Simulation summary

| crystal | symmetry | case | theory | computed lowest direct band-gap energy E_dir [eV] | observed |
|---|---|---|---|---|---|
| B₂InN₃ | - | two-dimensional (2D) nanosheet, +0.75% uniaxial strain in its plane, at right angles to a shortest lattice vector | DFT (LDA) | 3.323 | - |
| WMoO6 | P4mm | +1.5% biaxial strain in the (001) plane, other dimensions held | HSE06@PBE | 1.750 | - |
| Ga3AlN4 | P3m1 | - | DFT (LDA) | 2.361 | Ga3AlN4 (alloy, P63mc): band gap 3.95 eV (film, 106 nm, 300 K, spectroscopic ellipsometry) |
| indium gallium nitride (InGaN₂) | P3m1 | at 9 GPa | DFT-PBEsol | 0.472 | In0.5Ga0.5N (alloy, wurtzite, P63mc): band gap 1.75 eV (film, 295 K, optical absorption) |
| C₃Si₂Ti | P3m1 | -3% biaxial strain in the (0001) plane | PBE0 | 2.581 | - |
| molybdenum(VI) oxide-II | - | -0.5% uniaxial strain along [010] | PBE+D2 | 2.674 | MoO3 (orthorhombic alpha-MoO3, Pnma): smallest direct gap 3.2 eV (nanostructure, diffuse reflectance spectroscopy) |
| bismuth telluroiodide | P6₃mc | - | rVV10 | 1.062 | BiTeI (P-3m1): band gap 0.38 eV |
| InAlO3 | R32 | +2.25% uniaxial strain along [1-100], other dimensions held | DFT-PBEsol | 2.529 | - |